DFT results

[r2SCAN] ordered PtS0.75Se0.75Te0.5 (Pm): computed band gap = 0.00 eV
[HSE06@PBE] GaAlSb2 (R3m): computed band gap = 1.07 eV
[HSE06] ScInO3 (Cm): computed band gap = 3.78 eV
[r²SCANh] ordered PbHf0.5Ti0.5O3 (P4mm), ε_biax = +0.75% in the (100) plane: computed band gap = 3.52 eV
[HSE06@PBE] β-SbO2 (C2/c), -3% uniaxial strain along [100] (remark: doubtful: the step to a band edge, which was taken from another method's bands, may not hold here): computed band gap = 3.43 eV [experiment: unstrained SbO2 (Pna21): band gap = 3.26 eV (powder, UV-vis absorption at room temperature)]
[HSE06@PBE] ordered Ge0.5Si0.5O2 (C222_1), -1% strain applied along the [001] axis: computed band gap = 6.31 eV
[HSE06@PBE] SrZnO2 (P3m1), at 0.5 GPa: computed band gap = 2.72 eV [experiment: SrZnO2 (Pnma): band gap = 3.95 eV (nanostructure, optical absorption edge)]
[HSE06] ordered Na0.5Li2.5Bi (P3m1): computed band gap = 1.00 eV